Calculated properties

## Ta2ReMn (#51)
BEEF-vdW results
theoretical band gap: 0.0 eV

## Ti3Te4 (#12), (110)-oriented surface, 7.1 Å thick
HSE06 results
theoretical band gap: 0.3 eV

## ZnNbF6 (#149), (11-20)-oriented surface, 12.5 Å thick
HSE06 results
theoretical band gap: 0.0 eV

## In2Al3As5 (#8), (010)-oriented surface, 4.1 Å thick
PBEsol results
theoretical band gap: 1.7 eV

## La6PSb5 (#12), (010)-oriented surface, 13.5 Å thick
HSEsol results
theoretical band gap: 0.0 eV

## Pb3SSe2 (#15), (010)-oriented surface, 6.4 Å thick
HSE06 results
theoretical band gap: 0.0 eV

## Ca2Ti2SnO8 (#12), (110)-oriented surface, 15.8 Å thick
HSE06 results
theoretical band gap: 4.7 eV

## Fe5Pt2PdNi2 (Pmmm)
HSE06 results
theoretical band gap: 0.0 eV

## barium cuprate (BaCuO2) (#152)
PBEsol+DMFT results
theoretical band gap: 2.0 eV

## Ti3MoRh2 (P4/mmm), (110) surface, 4.4 Å film
HSE12s results
theoretical band gap: 0.0 eV

## ZrNb2CrC4 (R3m), (11-20) surface, 4.7 Å film
PBEsol results
theoretical band gap: 0.0 eV

## NbRu5Al4 (#123), (110)-oriented surface, 8.6 Å thick
HSEsol+SOC results
theoretical band gap: 0.0 eV

## NaCl-type radium oxide
HSE06 results
theoretical band gap: 3.1 eV

## NbIr8 (#139), (100)-oriented surface, 8.2 Å thick
HSE06 results
theoretical band gap: 0.0 eV

## Sb3AsN4O4 (#1)
HSE06 results
theoretical band gap: 2.8 eV

## PdCu (#166)
HISS results
theoretical band gap: 0.0 eV
experiment: PdCu (Pm-3m): band gap = 0 eV (metallic, no gap)

## ScPd2Cu (I4/mmm)
BEEF-vdW results
theoretical band gap: 0.0 eV

## Cs2SeCl6 (Fm-3m), (110) surface, 7.3 Å film
HSE06 results
theoretical band gap: 3.8 eV

## Y3PtIn3Sn2, film with its surfaces parallel to the (10-10) planes, thickness: approx. 13 Å, indexing: ordered cell, substitution: Ge for outermost Sn
HSE06 results
theoretical band gap: 0.0 eV

## TaMnPt2 (#139), (100)-oriented surface, 7.7 Å thick
LDA results
theoretical band gap: 0.0 eV

## YBiO3 (#148)
rSCAN results
theoretical band gap: 3.2 eV
experiment: YBiO3 (defective fluorite-type cubic, Fm-3m): smallest direct gap = 3.6 eV (film, spectroscopic ellipsometry and optical transmission)

## VWTaC3 (#156), (11-20)-oriented surface, 4.6 Å thick
HSE06 results
theoretical band gap: 0.0 eV

## CaMgSc2Zn4 (#166), (10-10)-oriented surface, 6.8 Å thick
TASK results
theoretical band gap: 0.0 eV

## MgLa2SnO6 (#148), (11-20)-oriented surface, 5.7 Å thick
HSE06 results
theoretical band gap: 4.3 eV